DFT results

| Compound | Space group | Case | Theory | Computed band gap Eg [eV] | expt. |
|---|---|---|---|---|---|
| Hf3Ta2N5 | C2/m | +1.2% biaxial strain in the (001) plane | DFT-PBEsol | 0.00 | - |
| Hf1 O8 Sn3 | Cmmm | (100) in-plane biaxial strain of -1.5% | PBE0@PBE | 4.65 | - |
| Au2 In3 Ni2 Sn1 | Pmm2 | - | DFT (r2SCAN) | 0.00 | - |
| O2 Pb1 S2 Sr1 Zn2 | P3m1 | - | rev-vdW-DF2 | 2.21 | - |
| tetradymite Bi2Te2S | - | [1-100], [0001] shear strain component = +2.25% | HSE06+D3 | 0.72 | unstrained Bi2Te2S (R-3m): band gap = 0.22 eV (polycrystal, from the Seebeck coefficient against temperature) |
| Al1 La2 Mn1 O6 | R-3 | - | PBEsol+SOC | 0.00 | - |
| Ca1 Ge4 O9 | C2 | (010) in-plane biaxial strain of -1% | evGW0@r2SCAN | 6.11 | - |
| Cu6 S8 Sn1 Te1 | F-43m | - | DFT (r2SCAN) | 0.00 | - |
| C5FeO5 | C2/c | at 2 GPa | LDA+U | 3.48 | - |
| Nb2CoCu | I4/mmm | - | DFT (r2SCAN) | 0.00 | - |
| C6 F4 I2 | P2_1/c | (001) in-plane biaxial strain of +2% | DD-r2SCANH | 5.58 | - |
| Hf1 Pt1 S4 | P1 | - | TASK | 1.45 | - |